ZnGa2TiN4 (space group #111) was studied in DD-r2SCANH with spin-orbit coupling, where its calculated energy band gap equals 4.2 eV. Within PBE0, Li2GeO3 (space group #36) is found to have a calculated energy band gap of 6.5 eV. Experiment gives it an optical gap of 6.0 eV. Pb2SnTeSe2 (space group #164) was studied in HSE06, where its calculated energy band gap equals 0.5 eV. Within r2SCAN, Sc2Tc3Ru (space group #194) is found to have a calculated energy band gap of 0.0 eV. Within HSE06, NaZnSb (space group #186) is found to have a calculated energy band gap of 0.7 eV. Within HSE06, Bi2MgO6 (space group P42/mnm) is found to have a calculated energy band gap of 1.0 eV. Experimentally, it has a band gap of 1.66 eV (trirutile, powder, UV-Vis diffuse reflectance). Within r2SCAN, YPd4In3 (space group Im-3m) is found to have a calculated energy band gap of 0.0 eV. Within HSE06, Ta4Ir5Sb5 (space group #82) (treated as non-magnetic) is found to have a calculated energy band gap of 1.6 eV.